Simulation summary

Sc2GeO2 (space group I4/mmm)
functional: r2SCAN+rVV10
enthalpy of formation: -2.6 eV per atom

ordered CdTe0.75S0.25 (space group R3m)
functional: HSE
computed VBM–CBM gap: 1.1 eV

Cu2In2SeS3 (space group C2)
functional: r²SCAN
lattice thermal conductivity along the most conductive direction at room temperature (BTE, r2SCAN): 7.52 W/m-K

silver(I,III) oxide (space group P21/c)
functional: HSE
volume: 14 Å^3/atom
experiment: volume = 13.33 Å³/atom (diffraction)

Sr2FeTaO6 (space group P21/c)
functional: r2SCAN+U
remark: without scattering by spins
lattice thermal conductivity along the a axis at room temperature from the Boltzmann transport equation with r2SCAN+U: 3.37 W/m-K
b-axis lattice thermal conductivity κ_l at room temperature from Boltzmann transport theory at the r²SCAN+U level: 3.63 W/m-K
c-axis lattice thermal conductivity at room temperature from the Boltzmann transport equation with r2SCAN+U: 3.07 W/m-K
lattice thermal conductivity along the most conductive direction at room temperature (BTE, r2SCAN+U): 3.63 W/m-K
κ_l,avg (300 K, isotopically pure, BTE, r²SCAN+U): 3.28 W/m-K

ordered MgSe0.5S0.5 (space group P-4m2)
functional: r²SCAN
lattice thermal conductivity along the a axis at room temperature from the Boltzmann transport equation with r2SCAN: 22.08 W/m-K
BTE-calculated b-direction phonon thermal conductivity κ_ph at room temperature in r2SCAN: 22.08 W/m-K
c-axis phonon thermal conductivity κ_ph at room temperature (Boltzmann transport equation, r²SCAN meta-GGA): 17.15 W/m-K
mean free path above which phonons carry half of the heat at room temperature (Boltzmann transport, r²SCAN): 100.9 nm
lattice contribution to the thermal conductivity at room temperature (directional average, single isotope per element, r2SCAN + BTE): 21.88 W/m-K
four-phonon scattering rate of heat-carrying phonons normalized to their total rate at room temperature (Boltzmann equation, r2SCAN functional): 10.3 %

chlorogermane (space group Cmc21)
functional: optB86b-vdW
enthalpy of formation: -0.2 eV per atom

LaRhSe3 (space group Pnma)
functional: phonons at Γ and the response to a field (r2SCAN+rVV10)
static relative permittivity supplied to AMSET: 27.1
effective energy of the polar optical phonons: 17 meV